TlHBr2 (I4/mcm) by PBEsol → calculated minimum direct band gap 2.061 eV
InSbTe2 (No. 160), (11-20) facet, 6.4 Å film by r²SCAN → calculated minimum direct band gap 0.530 eV
α-UO3 (P-3m1) by N12-SX → calculated minimum direct band gap 3.957 eV [experiment: UO3 (P21): band gap 2.17 eV (experimental value quoted from Idriss)]
In4GaP2As3 (C2), (100) surface, 18.7 Å film by r²SCAN → calculated minimum direct band gap 1.156 eV
Bi5SbSe2Te7 (No. 8), 2D slab, 1 layer by rVV10 → calculated minimum direct band gap 0.990 eV
Na3Sr3Sb2Bi, (10-10)-oriented slab, about 14 Å thick (on the ordered crystal's own axes), with Ca for the outermost Sr by HISS → calculated minimum direct band gap 1.181 eV
GeSi5C2 (P3m1), (11-20) surface, 6.7 Å film by mBEEF → calculated minimum direct band gap 0.775 eV
YScIn2N4 (I-4m2) by N12-SX → calculated minimum direct band gap 2.388 eV
m-NbLaO4, (110) facet, 9.8 Å film by r²SCAN → calculated minimum direct band gap 4.396 eV [experiment: bulk NbLaO4 (monoclinic fergusonite, C2/c): band gap 4.35 eV (powder, UV-vis diffuse reflectance)]
ScSiTe3 (No. 162), 2D slab, 2 layers by HSE06+D3 → calculated minimum direct band gap 1.700 eV
Hg3MgS3Se (No. 160) by HSE06 → calculated minimum direct band gap 0.490 eV
scheelite-type VYO4 (No. 88), (101) facet, 9.1 Å film by HSE06 → calculated minimum direct band gap 4.836 eV [experiment: bulk VYO4 (zircon, I41/amd): band gap 3.8 eV (single crystal, optical absorption and reflectance)]